Calculated properties

[r²SCAN] MgCaLi2Cl6 (space group R3) (remark: without LO-TO splitting): highest zone-center phonon frequency = 316 cm-1
[HSE06] ordered In0.75Ga0.25Bi (space group R-3m): calculated band gap = 0.00 eV
[r²SCAN] Zr4N3O (space group Cmmm): density of states within about 0.2 eV of the Fermi level = 0.347 states/eV per atom
[r²SCAN] B2 YIn (space group Pm-3m): density of states within about 0.2 eV of the Fermi level = 0.472 states/eV per atom, mean Fermi velocity = 4.717 10⁵ m/s, shear modulus (Hill average) = 22.86 GPa, Young's modulus (Hill average) = 61.05 GPa, elastic constant C11 = 71.02 GPa, elastic constant C12 = 57.16 GPa
[rVV10] CS2 (space group P6_3/mmc): density of states within about 0.2 eV of the Fermi level = 0.702 states/eV per atom, energy relative to the Cmce structure = 1504 meV/atom
[LDA] C4H5N3O5 (space group P-1): calculated band gap = 2.70 eV
[PET-OMat-S (machine-learned potential)] PtS (space group P63mc): volume = 19.2 Å³/atom; vs experiment: PtS (P42/mmc): volume = 18.36 Å³/atom (diffraction)
[DD-r²SCANH] C2H8IN (space group C2/m): calculated band gap = 7.19 eV
[r²SCAN] AlZr3N (space group Cmcm): longest distance from Zr to its first shell of neighbours = 2.307 Å
[r²SCAN] ordered NiS0.5Se0.5 (space group P-4m2), fixed Pt2SSe cell: spin polarisation near the Fermi level = -36.92 %
[BEEF-vdW] Ag4Mg2Ba (space group I4/mmm): reflectance at 589 nm = 70.74 %, refractive index at 589 nm = 1.351, extinction coefficient at 589 nm = 3.597, refractive index at 193 nm = 0.872, extinction coefficient at 193 nm = 1.363
[r²SCAN] VCaSe3 (space group Pnma): net magnetic moment = 0.20 μB/atom